[PBEsol] rhombohedral Ni3TeO6 (R3), substitutional Ga on the Ni site (site 3 of 3), substitution level 1/12: a-axis length = 5.087 Å, c-axis lattice parameter = 13.77 Å, average of the 6 shortest interatomic distances from the doping site = 2.022 Å, per-atom volume change ΔV/V0 = 0.906 %
[PBEsol] HfS2, Br substituting for S in a sheet, 1 in 24: a-axis length = 3.585 Å, out-of-plane distance between the outermost atoms = 3.144 Å, average of the 3 shortest interatomic distances from the doping site = 2.800 Å, relative variation of the area per atom = -0.253 %
[PBEsol] monoclinic Mg2GeSiN4 (P21), substitutional S on the N site (site 4 of 4), substitution level 1/16: a-axis length = 5.456 Å, b-axis length = 5.160 Å, c-axis lattice parameter = 6.629 Å, average of the 4 shortest interatomic distances from the doping site = 2.329 Å, per-atom volume change ΔV/V0 = 4.200 %
[PBEsol] Hf2NbCN2 (Pmm2): a-axis length = 3.175 Å, b-axis length = 4.481 Å, c-axis lattice parameter = 9.536 Å
[PBE] ε-In2S3, substitutional P on the S site, substitution level 1/18: a-axis length = 6.679 Å, c-axis lattice parameter = 17.97 Å, average of the 4 shortest interatomic distances from the doping site = 2.667 Å, per-atom volume change ΔV/V0 = 0.633 %
[rev-vdW-DF2] SnZnS2 (R3m): a-axis length = 3.836 Å, c-axis lattice parameter = 23.27 Å, mass density = 4.170 g/cc, mean distance to the closest neighbouring atom = 2.441 Å, mean layer spacing = 7.756 Å
[PBEsol] intermetallic LuLa, (11-20)-cut slab, with a thickness of about 11 Å: a-axis length = 5.715 Å, b-axis length = 6.137 Å, mean distance to the closest neighbouring atom = 3.401 Å, out-of-plane distance between the outermost atoms = 9.094 Å
[PBE] tetragonal Ti2HfCN2 (I4/mmm): a-axis length = 3.133 Å, c-axis lattice parameter = 13.04 Å, mass density = 8.155 g/cc, mean distance to the closest neighbouring atom = 2.130 Å, minimum atomic pair distance r_min = 2.091 Å
[PBE] trigonal ordered ZnS0.5Se0.5 (P3m1), biaxially strained by +1% in the (0001) plane: a-axis length = 3.985 Å, c-axis lattice parameter = 6.443 Å
[r2SCAN] rhombohedral NaNCO (R3m), substitutional Mg on the Na site, doped with 12.5% magnesium: a-axis length = 3.607 Å, c-axis lattice parameter = 14.66 Å, average of the 6 shortest interatomic distances from the doping site = 2.152 Å, per-atom volume change ΔV/V0 = -0.198 %
[PBE] Sc4InN5 (R-3m): a-axis length = 3.225 Å, c-axis lattice parameter = 39.21 Å
[PBE] half-Heusler LiZnAs (F-43m): a-axis length = 5.974 Å, mass density = 4.588 g/cc, mean distance to the closest neighbouring atom = 2.587 Å, mean nearest-neighbour (NN) distance of zinc for a coordination number of 4 = 2.587 Å [expt.: a = 5.939 Å (powder, X-ray diffraction), density 4.58 g/cm³ (zincblende)]
[PBE+D3(BJ)] SnPt3S8 (P-3m1): a-axis length = 7.211 Å, c-axis lattice parameter = 4.954 Å, mass density = 7.148 g/cc, mean distance to the closest neighbouring atom = 2.415 Å, mean layer spacing = 4.954 Å
[rev-vdW-DF2] 1T-PtSe2 (P-3m1), Cr substituting for Pt, 1 in 9: a-axis length = 3.761 Å, c-axis lattice parameter = 5.068 Å, average of the 6 shortest interatomic distances from the doping site = 2.505 Å, per-atom volume change ΔV/V0 = 0.340 %
[r2SCAN] monoclinic ordered Si2.5Ge0.5N4 (Cc), substitutional Ga on the Si site (site 2 of 5), substitution level 1/10: a-axis length = 7.857 Å, b-axis length = 13.73 Å, c-axis lattice parameter = 5.699 Å, average of the 4 shortest interatomic distances from the doping site = 1.876 Å, per-atom volume change ΔV/V0 = 2.359 %
[PBEsol] orthorhombic ordered Ta1.5Nb1.5Sn (Pmm2), substitutional Zr on the Ta site (site 2 of 2), doped with 8.33% zirconium: a-axis length = 5.218 Å, b-axis length = 5.327 Å, c-axis lattice parameter = 5.272 Å, average of the 14 shortest interatomic distances from the doping site = 3.084 Å, per-atom volume change ΔV/V0 = 0.741 %
[PBEsol] rhombohedral nickel oxide NiO (R-3m): a-axis length = 2.923 Å, c-axis lattice parameter = 7.091 Å [expt.: a = 4.18 Å (NaCl type, rhombohedrally distorted)]
[PBEsol] Al6PAs5 (P3m1), In substituting for Al (site 5 of 6), 1 in 18: a-axis length = 4.007 Å, c-axis lattice parameter = 19.63 Å, average of the 4 shortest interatomic distances from the doping site = 2.596 Å, per-atom volume change ΔV/V0 = 1.125 %
[PBEsol] CeAl2 (Fd-3m): a-axis length = 7.864 Å [expt.: a = 8.06 Å (C15 (Cu2Mg type), diffraction)]
[PBEsol] NbGeSb (P4/nmm), Pb substituting for Sb, 1 in 8: a-axis length = 3.698 Å, c-axis lattice parameter = 8.217 Å, average of the 9 shortest interatomic distances from the doping site = 3.055 Å, per-atom volume change ΔV/V0 = 0.583 %
[PBEsol] orthorhombic titanium ruthenium niobium oxide TiRu2NbO8 (Cmm2): a-axis length = 6.655 Å, b-axis length = 6.714 Å, c-axis lattice parameter = 5.712 Å
[r2SCAN] monoclinic In3Al2PAs4 (Cm), substitutional Sn on the As site (site 1 of 4), substitution level 1/12: a-axis length = 7.260 Å, b-axis length = 4.192 Å, c-axis lattice parameter = 17.32 Å, average of the 4 shortest interatomic distances from the doping site = 2.643 Å, per-atom volume change ΔV/V0 = 1.874 %
[PBEsol] trigonal TiSiC2 (P3m1), substitutional N on the C site (site 2 of 6), substitution level 1/18: a-axis length = 3.170 Å, c-axis lattice parameter = 15.94 Å, average of the 4 shortest interatomic distances from the doping site = 1.969 Å, per-atom volume change ΔV/V0 = -0.519 %
[r2SCAN] zinc-blende CdO, substitutional Ga on the Cd site, substitution level 1/16: a-axis length = 5.057 Å, average of the 4 shortest interatomic distances from the doping site = 1.882 Å, per-atom volume change ΔV/V0 = -2.147 %
[r2SCAN] tetragonal ordered Ge2.5Si0.5N4 (I-4): a-axis length = 6.766 Å, c-axis lattice parameter = 6.707 Å
[PBEsol] monoclinic ordered Sn0.125Si0.375Ge0.5 (Cm), substitutional Ga on the Si site (next to 3 Ge and 1 Si), doped with 16.7% gallium: a-axis length = 13.49 Å, b-axis length = 3.989 Å, c-axis lattice parameter = 7.007 Å, average of the 4 shortest interatomic distances from the doping site = 2.442 Å, per-atom volume change ΔV/V0 = 0.776 %
[PBE+D3(BJ)] Mo4S5SeTe2 (P3m1): a-axis length = 3.247 Å, c-axis lattice parameter = 25.07 Å
[PBEsol] tetragonal ordered ZnS0.5Te0.5 (P-4m2): a-axis length = 4.051 Å, c-axis lattice parameter = 5.695 Å, mass density = 5.160 g/cc, mean distance to the closest neighbouring atom = 2.428 Å, mean nearest-neighbour (NN) distance of sulfur for a coordination number of 4 = 2.376 Å
[PBE+D3(BJ)] triclinic ordered MoS1.5Se0.5 (P-1), substitutional W on the Mo site (next to 4 S and 2 Se), substitution level 1/8: a-axis length = 3.182 Å, b-axis length = 5.503 Å, c-axis lattice parameter = 12.65 Å, average of the 6 shortest interatomic distances from the doping site = 2.442 Å, per-atom volume change ΔV/V0 = 0.119 %
[r2SCAN] cubic protactinium antimonide Pa3Sb4 (I-43d), substitutional Hf on the Pa site, substitution level 1/12: a-axis length = 9.111 Å, average of the 8 shortest interatomic distances from the doping site = 3.091 Å, per-atom volume change ΔV/V0 = -1.067 %
[r2SCAN] In2GaAlSb4 (P1): a-axis length = 4.491 Å, b-axis length = 7.768 Å, c-axis lattice parameter = 7.787 Å
[PBE] L12 MnPt3 (Pm-3m), Au substituting for Mn, 1 in 8: a-axis length = 3.936 Å, average of the 12 shortest interatomic distances from the doping site = 2.829 Å, per-atom volume change ΔV/V0 = 0.769 %